Computed values

* Hf2 S2 Se4 V1 (space group P-3m1), +1.6% uniaxial deformation along [0001], cell otherwise fixed: r2SCAN+D3(BJ) average nearest-neighbor distance ⟨d<sub>NN</sub>⟩ 2.560 Å, shortest S–neighbor distance in the first coordination shell 2.526 Å, longest center-to-vertex distance in the S coordination polyhedron 2.526 Å
* infinite-layer SrCuO<sub>2</sub> (space group P4/mmm), [001] axis strained uniaxially by -1.5%: PBEsol mean atomic volume 13 Å³ per atom
* Al6 Co1 Pt1 Ru4 (space group P4/mmm), (001) biaxial strain, ε = -1%: SCAN electronic density of states near the Fermi level (within about 0.4 eV) 0.532 states/eV per atom
* Ga3 In1 N4 (space group Pmm2): r2SCAN a-axis length 3.261 Å, b 6.561 Å, unit-cell edge length c 4.632 Å, density 6.367 g cm⁻³, average nearest-neighbor distance ⟨d<sub>NN</sub>⟩ 1.975 Å
* S4 Se1 Ti1 (space group P2/m), (100)-plane biaxial strain: -3.6%, cell clamped out of plane: TASK median photon energy of the optical transitions 3.052 eV
* MgHgZn2Se2S2 (space group Cm): PBEsol formation energy from the elements -0.7 eV/atom
* In1 Sb1 Te2 (space group P4/mmm): PBEsol elastic constant C<sub>12</sub> 58.96 GPa, elastic constant C<sub>44</sub> 9.39 GPa
* S2 Se2 Te2 Ti2 W1 (space group P3m1): rVV10 electronic density of states near the Fermi level (within about 0.4 eV) 0.588 states/eV per atom
* MgSnZn2O4 (space group Imm2): LDA (remark: doubtful: it includes the strain energy of another functional's geometry) formation energy from the elements -1.6 eV/atom
* Ga2 In1 (space group I4/mmm): PBEsol mean atomic volume 21 Å³ per atom
* ScMn2Ge4 (space group I4/mmm): r2SCAN+rVV10 formation energy from the elements -0.2 eV/atom
* S1 Te2 Zn3 (space group P3m1), +1% uniaxial deformation along [1-100], cell otherwise fixed: GLLB-SC directionally averaged hole effective mass (harmonic mean) 0.298 mₑ
* Ba1 Cl2 Hg1 O2 Pb1 (space group Cm): LDA calculated band gap 2.7 eV
* Mn1 Ni2 Sb1 (space group P4/mmm): PET-OMat-S (machine-learned potential) formation energy from the elements -0.1 eV/atom
* Al4 Nb3 (space group Immm): RPA@r2SCAN formation energy from the elements -0.3 eV/atom
* Mg1 Mo1 Zr2 (space group P4/mmm): PBEsol+SOC electronic density of states near the Fermi level (within about 0.2 eV) 0.976 states/eV per atom, mean magnitude of the group velocity on the Fermi surface 3.140 10⁵ m/s
* Ge1 Ir1 (space group F-43m): LDA mean atomic volume 20 Å³ per atom [measured: Ge1 Ir1 (Pnma): volume = 15.37 Å³/atom (diffraction)]
* Co1 Mn1 Ni2 (space group I4/mmm): MEAM (force field) mean atomic volume 11 Å³ per atom
* C5 Nb1 Si3 Ti1 (space group P3m1): SCAN calculated band gap 0.0 eV
* 1T-HfS<sub>2</sub>: HSE06 calculated minimum vertical band gap 2.768 eV
* Co1 Pd4 Y5 (space group P4/mmm): PBEsol+DMFT largest lasting magnetic moment of any d shell in the paramagnetic regime 0.661 μB, largest unscreened (instantaneous) d-shell local moment 1.588 μB, quasiparticle mass enhancement 1.470
* Hf2CoNi3Si4 (space group Cm), +0.75% shear strain between [001] and [010]: r2SCAN electronic density of states near the Fermi level (within about 0.2 eV) 0.641 states/eV per atom, elastic strain energy 0.185 meV atom⁻¹, shear stress σ<sub>s</sub> 0.597 GPa
* C<sub>6</sub>H<sub>3</sub>F<sub>5</sub>O<sub>3</sub>Se (space group P-1), at p = 1.5 GPa: rVV10 mean atomic volume 11 Å³ per atom
* HfSTe (space group R-3m): rev-vdW-DF2 mean atomic volume 26 Å³ per atom
* Cu4 Mg1 Zr1 (space group F-43m): PET-OMAD-S (machine-learned potential) bulk elastic modulus 118 GPa
* As4 Ba2 In2 Sr1 (space group C2/m), (001) biaxial strain, ε = +2.4%: PET-OMat-S (machine-learned potential) mean atomic volume 32 Å³ per atom
* VMo2NbO8 (space group P2/m): PBEsol electronic density of states near the Fermi level (within about 0.4 eV) 0.562 states/eV per atom
* Be1 Hg2 Te3 (space group P-3m1): HISS calculated band gap 0.0 eV
* Al1 Ga1 S2 Se1 (space group Cmc2<sub>1</sub>): HSE06+D3 calculated band gap 3.3 eV
* Nb1 Pd12 Sb2 Zr1 (space group I4/mmm): PET-OMat-S (machine-learned potential) formation energy from the elements -0.5 eV/atom
* Co2 Si3 (space group P-4c2): SevenNet-0 (machine-learned potential) formation energy from the elements -0.4 eV/atom
* Cd1 Cu2 O3 (space group Cmmm): MACE-MPA-0 (machine-learned potential) shear modulus (VRH average) 29.72 GPa, E<sub>VRH</sub> 82.53 GPa, Poisson's ratio (Voigt–Reuss–Hill average) 0.388, isotropic aggregate V<sub>P</sub> 4.970 km s⁻¹, transverse sound velocity v<sub>t</sub> of the polycrystalline aggregate 2.123 km s⁻¹, Θ<sub>D</sub> (elastic) 311.5 K